PBE0@PBE gives Tl2TeCl6 (space group Fm-3m) (-2% uniaxial strain along [001]) a calculated E_gap of 3.60 eV.

HSE gives SiGe (space group R-3m) (+2% biaxial strain in the (0001) plane) a calculated E_gap of 0.72 eV. Measurements on Si0.5Ge0.5 (alloy, amorphous) find an optical gap of 1.45 eV (film, hydrogenated a-Si,Ge:H, about 50 at.% Ge, glow discharge, Tauc plot).

WC gives TaSiC₂ (space group P3m1, no. 156) (under biaxial strain of +2.25% in the (0001) plane, other dimensions fixed) a calculated E_gap of 0.00 eV.

GGA-PBE predicts that AlIn₂N₃ (space group Cmc2₁, no. 36) (at p = 10 GPa) has a calculated E_gap of 0.72 eV.

HSE predicts that TiBaO₃ (space group Pm3̄m, no. 221) (with the lattice vectors of SrTiO₃) has a calculated E_gap of 3.32 eV. In experiments on unstrained TiBaO3 (Pm-3m), the band gap is 3.41 eV (thermal gap from high-temperature equilibrium conductivity (above 600 C), conductivity minimum vs PO2).

GGA-PBEsol gives Ta₂Li₁₆As₈O (space group R3̄, no. 148) a calculated E_gap of 1.65 eV.

rSCAN gives MoSSe (space group P-3m1) a calculated E_gap of 0.66 eV. Experimentally, MoSSe (P3m1) has a band gap of 1.96 eV (film, 1 layer, 13 K, scanning tunnelling spectroscopy).

HSE06@PBE gives Sn₂HfS₆ (space group C2/m, no. 12) (at p = 1.5 GPa) a calculated E_gap of 1.16 eV.

HSEsol predicts that rock-salt KCl has a calculated E_gap of 6.48 eV. As measured, it has a band gap of 8.68 eV (from Wannier series limit, n=1 and 2 lines, optical exciton series).

revPBE predicts that InScYN₃ (space group P3m1, no. 156) ((112̄0) in-plane biaxial strain of -2.4%) has a calculated E_gap of 1.16 eV.

GGA-PBE predicts that AlRuBi₂O₆ (space group Fm3̄m, no. 225) (at p = 2 GPa) has a calculated E_gap of 0.00 eV.

r²SCAN gives a sheet of ScSbSeTe2 a calculated E_gap of 0.55 eV.